Compound & Space group & Case & observed & Theory & Remark & Result \\
\hline
Cu2FeSnS4 & Fmm2 & - & - & LDA & - & magnetization M 0.00 Bohr magnetons per atom \\
CdZrBi2 & R-3m & - & - & PET-OMat-S (machine-learned potential) & - & formation energy per atom -0.05 eV/atom \\
WNbS4 & - & ultrathin sheet, +1.6% biaxial strain in its plane & - & r2SCAN & - & calculated energy band gap 0.00 eV \\
B2NAs & R3m & - & - & WC & - & electronic density of states near the Fermi level (within about 0.2 eV) 0.054 states/eV per atom \\
L12 Cu3Au & Pm-3m & +0.8% biaxial strain in the (001) plane & unstrained Cu3Au (Pm-3m): volume = 13.08 Å³/atom (diffraction) & PET-OMat-S (machine-learned potential) & - & mean atomic volume 13.4 A^3/atom \\
tetragonal CdSnS2 & P4mm & - & - & PBE+D2 & doubtful & electronic density of states near the Fermi level (within about 0.2 eV) 0.115 states/eV per atom \\
orthorhombic AlCuCoTi & Pmm2 & - & - & LDA & - & formation energy per atom -0.26 eV/atom \\
PbFCl-type ZrOS & - & -0.75% biaxial strain in the (001) plane & - & PBE & - & lowest zone-centre optic mode frequency (negative when imaginary) 162.8 cm^-1 \\
L12 Ir3Ta & - & - & - & MACE-MPA-0 (machine-learned potential) & - & VRH shear modulus G 222.1 GPa; Young's modulus E in the Hill approximation 560.5 GPa; C11 637.5 GPa; C12 269.4 GPa; C44 251.8 GPa; Poisson's ratio from the Hill-averaged bulk and shear moduli 0.262 \\
monoclinic ZnCo3F8 & P2/m & +3% uniaxial strain along [010] & - & HSE03 & doubtful: the cells may be in different spin or electronic states, so their differences needn't come from the stated change & calculated energy band gap 4.28 eV \\
tetragonal Al2Ru & P4/mmm & - & - & MACE-MPA-0 (machine-learned potential) & - & C44 81.35 GPa \\
rhombohedral GaTi3O6 & R3 & - & - & PBE & - & magnetization M 0.10 Bohr magnetons per atom \\
tetragonal Ti2LaNaO6 & P4/mmm & +3.6% shear strain between [100] and [001] & - & PBE & - & calculated min. direct gap 2.129 eV \\
tetragonal VNb2TaO10 & P-4 & - & - & PBEsol & - & mean atomic volume 13.6 A^3/atom \\
rhombohedral Bi3SbS3Te3 & R3m & - & - & PBE+D3(BJ) & - & lattice parameter along the a axis 4.161 Å; c-axis length 57.42 Å; calculated density 7.103 g/cm³; average nearest-neighbour interatomic distance 2.914 Å; shortest bond length from Bi to its first coordination sphere 2.752 Å; d_max from Bi to its first coordination shell 3.214 Å \\
Ga2Al3P3As2 & R3m & +2.25% uniaxial strain along [0001], other dimensions held & - & PBE & - & E_strained − E_unstrained 4.929 meV per atom; axial stress under uniaxial loading (tensile positive) 3.232 GPa \\
monoclinic ScLaBr4Cl2 & Pm & +1.5% uniaxial strain along [001] & - & r2SCAN & - & electron effective mass m* 1.98 m0 \\
cubic TiBaO3 & - & - & band gap = 3.41 eV (thermal gap from high-temperature equilibrium conductivity (above 600 C), conductivity minimum vs PO2) & WC & - & calculated energy band gap 1.79 eV \\
LaLuAl2O6 & Imm2 & -1.5% biaxial strain in the (100) plane, other dimensions held & - & PBE & doubtful & reciprocal of the direction-averaged inverse hole effective mass 1.071 m0 \\
monoclinic ordered Zr0.25Ti0.75Si0.75Ge0.25 & Pm & - & - & PET-OMAD-S (machine-learned potential) & - & lowest zone-centre optic mode frequency (negative when imaginary) 139.5 cm^-1 \\
trigonal ordered W0.5Mo0.5S0.5Se1.5 & P3m1 & +3% biaxial strain in the (0001) plane, other dimensions held & - & PBE+D3(BJ) & - & average nearest-neighbour interatomic distance 2.512 Å; shortest bond length from Mo to its first coordination sphere 2.439 Å; d_max from Mo to its first coordination shell 2.551 Å \\
orthorhombic NiSrOS & Pmmm & - & - & PBE & - & electronic density of states near the Fermi level (within about 0.2 eV) 0.749 states/eV per atom; Fermi-surface average of vF 2.807 10⁵ m/s \\
monoclinic ordered In0.8Al0.2P0.2As0.8 & Cm & - & - & r2SCAN & - & electron effective mass m* 0.05 m0 \\
Sn3GeO8 & Cmmm & - & - & PET-MAD-S 1.6 (machine-learned potential) & - & mean atomic volume 11.4 A^3/atom \\